Simulation summary

formula	symmetry	system	experimental value	method	remark	magnetic moment [μB per atom]
sodium titanium vanadium oxide (NaTiV₂O₆)	#8	-	-	GGA-PBEsol	-	0.3
rubidium indium manganese fluoride (Rb₂InMnF₆)	#164	-	-	PBE+U	-	0.0
Mn₆SiSnC₂	#123	on the lattice of Mn6GaSnC2	-	DFT-LDA	-	0.6
calcium manganese oxide (Ca₂Mn₂O₅)	#55	-	-	DFT-LDA	not the ground state	0.9
Mn3InC	Pm-3m	spins ferromagnetic	-	GGA-PBE	-	0.8
Fe₃Co₂Mn intermetallic	#164	-	-	GGA-PBE	-	2.0
copper zirconium tungsten oxide (CuZrWO₆)	#102	+2% biaxial strain in the (110) plane	-	GGA-PBEsol	doubtful	0.1
potassium manganese sulfide (KMnS₂)	#15	+1.6% uniaxial strain along [100]	-	HSEsol	-	0.5
potassium sodium manganese fluoride (KNaMnF₄)	#38	-	-	PBEsol+U	-	0.0
full-Heusler MnCo₂Si	-	-	saturation moment per atom = 1.225 μB	GGA-PBE	-	1.2
manganese mercury silicide (Mn₂HgSi)	#47	on the lattice of Mn2HgGe	-	GGA-PBE	-	1.4
calcium manganese selenide (CaMn₂Se₃)	#164	-	-	HSE	not the ground state	1.7
VMoSe₃S	#156	-	-	r²SCAN+rVV10	-	0.2
manganese aluminum carbide (Mn₃AlC)	#221	-	saturation moment per atom = 0.726 μB (powder, 77 K, Faraday balance)	r²SCAN+rVV10	-	1.9
Fe₂SeTe	#187	+3% uniaxial strain along [1-100]	-	GGA-PBEsol	-	0.9
Ba2VFeO5	Cc	-	-	PBE+U	-	0.0